First-principles data

[PBEsol] cubic K3Sb (Fm-3m): Hill-averaged shear modulus GH = 7.90 GPa, E_Hill = 20.22 GPa, elastic stiffness c11 = 18.63 GPa, elastic stiffness c12 = 13.67 GPa, elastic stiffness c44 = 16.26 GPa
[PBEsol] Cd2 Hg1 S2 Se1 (#119): Hill-averaged shear modulus GH = 16.17 GPa, E_Hill = 44.38 GPa, elastic stiffness c11 = 85.90 GPa, elastic stiffness c12 = 36.39 GPa, elastic stiffness c13 = 51.65 GPa
[PET-OMAD-S (machine-learned potential)] Bi1 Sr2 (#139): Hill-averaged shear modulus GH = 19.92 GPa, E_Hill = 47.55 GPa, elastic stiffness c11 = 46.12 GPa, elastic stiffness c12 = 13.12 GPa, elastic stiffness c13 = 11.64 GPa, elastic stiffness c33 = 71.23 GPa
[PET-OMAD-S (machine-learned potential)] cuprostibite (dicopper antimonide): Hill-averaged shear modulus GH = 35.21 GPa, E_Hill = 94.37 GPa, elastic stiffness c11 = 141.9 GPa, elastic stiffness c12 = 59.37 GPa, elastic stiffness c13 = 81.33 GPa, elastic stiffness c33 = 167.1 GPa [measured: Young's modulus 101 GPa (intermetallic grain in 70Bi-20Sb-10Cu solder, nanoindentation)]
[PBEsol] Al1 B1 N2 (#115): Hill-averaged shear modulus GH = 178.3 GPa, E_Hill = 437.7 GPa, highest phonon frequency at q = 0 for the cell used in the calculation = 937.6 cm^-1, ν_VRH = 0.227, vL (polycrystal) = 12.22 km/s, aggregate shear-wave velocity VS = 7.256 km/s
[PET-OMAD-S (machine-learned potential)] Cu3 Ga1 O6 Sc2 (#12): Hill-averaged shear modulus GH = 49.47 GPa, E_Hill = 133.6 GPa, highest phonon frequency at q = 0 for the cell used in the calculation = 688.1 cm^-1, energy of mixing ΔE_mix (reference states: CuGaO2 and CuScO2, both in space group R-3m) = 27.62 meV per atom, ν_VRH = 0.350, vL (polycrystal) = 6.465 km/s
[PET-OMAD-S (machine-learned potential)] luzonite-type InGa3P4 (#215): Hill-averaged shear modulus GH = 38.88 GPa, E_Hill = 99.42 GPa, highest phonon frequency at q = 0 for the cell used in the calculation = 346.9 cm^-1, energy of mixing ΔE_mix (reference states: InP and GaP, both in space group F-43m) = 18.98 meV per atom, ν_VRH = 0.278, Vickers hardness (empirical model) = 5.872 GPa
[PBEsol] zinc-blende BP (F-43m): Hill-averaged shear modulus GH = 163.3 GPa, E_Hill = 370.7 GPa, elastic stiffness c11 = 346.3 GPa, elastic stiffness c12 = 80.87 GPa, elastic stiffness c44 = 187.6 GPa [measured: shear modulus 157 GPa (polycrystal, derived from nanoindentation modulus and X-ray bulk modulus), Young's modulus 324 GPa, C11 315 GPa (293 K), C12 100 GPa (293 K), C44 160 GPa (293 K)]
[PBEsol] wurtzite InN (P63mc), +3.6% biaxial strain in the (0001) plane: Hill-averaged shear modulus GH = 53.47 GPa, E_Hill = 137.8 GPa, elastic stiffness c11 = 187.9 GPa, elastic stiffness c12 = 75.69 GPa, elastic stiffness c13 = 73.29 GPa, elastic stiffness c33 = 160.1 GPa [measured: InN (P63mc): C11 225 GPa (film, grazing-incidence inelastic x-ray scattering), C13 108 GPa (film, grazing-incidence inelastic x-ray scattering), C33 265 GPa (film, grazing-incidence inelastic x-ray scattering); unstrained InN (wurtzite, P63mc): C12 104 GPa (300 K)]
[SevenNet-0 (machine-learned potential)] C1 Hf1 N2 Zr2 (#164): Hill-averaged shear modulus GH = 110.7 GPa, E_Hill = 288.6 GPa, elastic stiffness c11 = 387.8 GPa, elastic stiffness c12 = 171.6 GPa, elastic stiffness c13 = 175.4 GPa, elastic stiffness c33 = 384.2 GPa
[PET-MAD-S 1.6 (machine-learned potential)] Lu (P63/mmc): Hill-averaged shear modulus GH = 20.12 GPa, E_Hill = 52.07 GPa, elastic stiffness c11 = 69.73 GPa, elastic stiffness c12 = 35.05 GPa, elastic stiffness c13 = 23.58 GPa, elastic stiffness c33 = 75.65 GPa [measured: shear modulus 27.2 GPa (single crystal, Hill average of measured single-crystal constants), Young's modulus 68.4 GPa (hcp, 300 K), C11 86.2 GPa (single crystal), C12 32 GPa (hcp, single crystal, 300 K), C13 27.8 GPa (hcp, single crystal, 198 K), C33 80.9 GPa (single crystal)]
[PET-OMat-S (machine-learned potential)] MoWSi4 (Cmmm): Hill-averaged shear modulus GH = 158.9 GPa, E_Hill = 380.2 GPa, ν_VRH = 0.197, vL (polycrystal) = 7.267 km/s, aggregate shear-wave velocity VS = 4.466 km/s, ΘD (elastic) = 614.4 K